## α-Ti, uniaxially strained by -0.5% along [11-20]
r²SCAN+rVV10 results
volume: 17 Å³ per atom
experiment: unstrained Ti (P63/mmc): volume 17.66 Å³/atom (diffraction)

## La3YO4Br2I2 [I4mm, tetragonal]
r²SCAN+D3(BJ) results
volume: 24 Å³ per atom